First-principles data

Nd8 O9 Se3 [C2/m]
functional: hybrid DFT (HSE06)
remark: 4f levels left out
calculated smallest direct gap: 3.80 eV

D024 TiPd3 [P6_3/mmc]
functional: DFT (r2SCAN)
formation energy from the elements: -0.66 eV/atom
experiment: formation enthalpy -0.6737 eV/atom (powder, direct synthesis calorimetry)

LiMnPd14S16 [C2]
functional: DFT (r2SCAN)
formation energy from the elements: -0.51 eV/atom

Cu2V4O11 [C2/m]
functional: r2SCAN+U+rVV10
formation energy from the elements: -1.95 eV/atom

beta-AlH3
functional: hybrid DFT (HSE06)
magnetic moment: 0.00 μB per atom

AcRu2Ge2 [I4/mmm], (103) surface
functional: DFT (PBEsol)
surface energy γ: 1.51 J/m^2

Cu2 O11 Ta4 [P-1]
functional: DFT (r2SCAN)
magnetic moment: 0.00 μB per atom

Al2 Cd1 Te4 [I-42m], carriers: holes
functional: HSE06 with spin-orbit coupling where it matters, at 300 K
m*_DOS,h (HSE06): 0.45 m_e

La2 Mn1 O6 Ta1 [P2_1/c], (100)-oriented surface
functional: DFT (r2SCAN)
valence band maximum below the vacuum level: 3.54 eV

FeIrAl2 [Fm-3m], (111) surface
functional: DFT (r2SCAN)
WF: 4.23 eV

As12 Be1 Cd7 P4 Si8 [P1]
functional: B3LYP
calculated energy gap: 1.84 eV

B2 O4 V1 [C2/c]
functional: r2SCAN+U
formation energy from the elements: -2.55 eV/atom

Tl2WO6 [P2/c]
functional: r2SCAN+U
compression modulus: 98 GPa

Ga2 Mg1 Te4 [I-4], (103)-oriented surface
functional: r2SCAN+rVV10
surface energy γ: 0.52 J/m^2

N4 O2 Zr9 [P-3c1], (10-11)-oriented surface
functional: DFT (r2SCAN)
surface energy γ: 2.10 J/m^2

chalcopyrite InAlAs2 [I-42d]
functional: r2SCAN+rVV10
volume: 25.2 A^3/atom

Co2 La1 Li1 O5 [P2_1/m]
functional: DFT (r2SCAN)
density: 5.99 g/cm³
energy relative to the most stable decomposition products: 37 meV/atom
cohesive energy of the solid: 5.40 eV/atom

Al3 Ge2 Li1 Na6 O12 [Pc]
functional: DFT (r2SCAN)
ε_STH − ε_VBM: 2.39 eV
STH binding energy: 1.01 eV

Al5 Mn1 Si1 Ta1 [P4/mmm]
functional: DFT (r2SCAN)
maximum local magnetic moment: 2.51 Bohr magnetons
saturation magnetization: 0.21 T
abs(P(E_F)): 38 %
E(lowest non-FM order) − E(FM): 34 meV per magnetic atom

Ru1 Sn4 Te2 [P-3m1], (0001)-oriented surface
functional: DFT (PBEsol)
WF: 4.64 eV

Se2 Zr1 [Fd-3m]
functional: r2SCAN+rVV10
density: 5.29 g/cm³
cohesive energy of the solid: 5.34 eV/atom
experiment: Se2 Zr1 (P-3m1): density 5.47 g/cm³, cohesive energy 5.09 eV per atom (heats of formation)

Cs2Cu3InTe4 [C2/c]
functional: r2SCAN+rVV10
volume: 29.9 A^3/atom

S1 Se3 V4 [P-6m2]
functional: DFT (r2SCAN)
magnetic moment: 0.00 μB per atom

ReTe2 [P-1]
functional: r2SCAN+rVV10
compression modulus: 44 GPa

Ge1 Os1 S1 [P2_1/c]
functional: r2SCAN+rVV10
shear modulus μ: 126 GPa
E: 304 GPa

Li4Mg2SiSe2 [P-3m1]
functional: DFT (r2SCAN)
volume: 19.4 A^3/atom

I1 K1 O6 Ti1 [P312], (0001)-oriented surface
functional: HSE06, with the vacuum from r2SCAN+rVV10
ionisation potential at the HSE06 level: 6.48 eV
hybrid-functional (HSE06) electron affinity at the most stable facet: 2.69 eV

Ga23 Nb5 O48 P1 Zn1 [P1]
functional: DFT (r2SCAN)
remark: the magnetic order is undecided
magnetic moment: 0.01 μB per atom

Hg3(BF4)2ClF3 [R-3]
functional: HSE06+D3
calculated smallest direct gap: 3.90 eV
calculated band gap including spin-orbit coupling: 3.84 eV
density: 5.91 g/cm³
energy relative to the most stable decomposition products: -3 meV/atom

ScTa3C4 [R-3m]
functional: DFT (PBEsol)
compression modulus: 292 GPa

Sc4Zr3O12 [R3]
functional: hybrid DFT (HSE06)
calculated energy gap: 5.64 eV

Cu2 I5 V1 [Cm]
functional: DFT (r2SCAN)
formation energy from the elements: -0.45 eV/atom